Simulation summary

Ta3Pb (I-42m, tetragonal) by DFT-HSE06 → calculated band gap 0.00 eV [lab value: Ta3Pb (Pm-3n): band gap 0 eV (a metal, no gap)]
SmSeF (P4/nmm, tetragonal), constrained to the SmSF lattice by DFT-HSE06 (remark: doubtful) → calculated band gap 0.49 eV
RbCaClBr2 (Cmcm, orthorhombic) by PBE0 → calculated band gap 6.75 eV
Sr2Au2AsSb (P-6m2, hexagonal) by DFT-HSE06 → calculated band gap 0.00 eV
Sr2Ca2SiGe (Imma, orthorhombic), biaxially strained by +3% in the (001) plane, cell otherwise fixed by DFT-PBEsol → calculated band gap 0.39 eV
CsGaSe3 (Cc, monoclinic), applied [100]–[010] shear of +1.5% by DFT-PBEsol → calculated band gap 1.62 eV [lab value: CsGaSe3 (P21/c): optical gap 2.17 eV (at an unstated temperature, by diffuse reflectance, on a powder)]
HfO2 (Pca21), -1.5% uniaxial strain along [001] by DFT-HSE06 → calculated band gap 6.12 eV [lab value: unstrained HfO2 (phase not stated): band gap 5.68 eV]
K2PdSe2 (Cmc21, orthorhombic) by rev-vdW-DF2 → calculated band gap 0.98 eV
HfNi2Si2 (I4/mmm), -0.5% uniaxial strain along [110] by DFT-HSE06 → calculated band gap 0.00 eV
ordered CrS1.5Se0.5 (P3m1, trigonal), biaxially strained by +1% in the (0001) plane, cell otherwise fixed by HSE06+D3(BJ) → calculated band gap 0.50 eV
hexagonal LiO (P63/mmc, hexagonal), biaxially strained by -4.5% in the (10-10) plane, cell otherwise fixed by ωB97X → calculated band gap 10.46 eV [lab value: unstrained LiO (P63/mmc): optical gap 3.0 eV (powder, 295 K, UV/Vis diffuse reflectance)]
MgMnSe2 (P-4m2), at 1.5 GPa by GW (G0W0 from HSE06) → calculated band gap 3.14 eV
Sc2SeTe2 (R-3m, rhombohedral), biaxially strained by +0.8% in the (0001) plane by sX-LDA → calculated band gap 0.69 eV
AgAlSeSO8 (Cm) by M06-SX → calculated band gap 5.07 eV
Ca2ZnNSb (P21/m, monoclinic), biaxially strained by +1% in the (100) plane by SCAN0 → calculated band gap 1.75 eV
C6H8Ga2O4 (P-1) by HSE06+D3(BJ) → calculated band gap 3.82 eV
YInAl2N4 (C2/m) by DFT-HSE06 → calculated band gap 3.03 eV
α-CsPbBr3 by DFT-r2SCAN → calculated band gap 1.90 eV
Ba2IrPtSe6 (Fm-3m), at 6 GPa by MS0 → calculated band gap 0.00 eV
Ca3In2O6 (I4/mmm, tetragonal) by DFT-HSE06 → calculated band gap 2.37 eV
Sr4Zn3Ga (Pmm2) by HISS → calculated band gap 0.00 eV
ordered Sr0.8Ca0.2O (I4/m, tetragonal) by DFT-HSE06 → calculated band gap 4.86 eV
V5S4 (I4/m, tetragonal) by TPSS → calculated band gap 0.00 eV
Cd2SnS3 (C2/m, monoclinic), ordered Immm structure by DFT-HSE06 (remark: doubtful) → calculated band gap 0.33 eV
Zn2Pb2SSe3 (P3m1, trigonal) by DFT-HSE06 → calculated band gap 1.50 eV
SnZn2SeTe2 (P3m1, trigonal) by DFT-r2SCAN → calculated band gap 0.50 eV
MoMn2Al5 (I4/mmm, tetragonal), uniaxial [100] strain of -1.5% by HSEsol → calculated band gap 0.00 eV
ordered MoBr3.5Cl0.5 (Cm, monoclinic) by DFT-HSE06 → calculated band gap 0.36 eV
HfPtCuIn (F-43m, cubic) by DFT-PBEsol → calculated band gap 0.00 eV
LaCu3Sb2 (P-3m1, trigonal) by DFT-r2SCAN → calculated band gap 0.00 eV
PN2Cl5 (P1, triclinic) by HSE06+D3 → calculated band gap 4.45 eV
L21 MnFe2Si, biaxially strained by +1.5% in the (001) plane by DFT-r2SCAN → calculated band gap 0.00 eV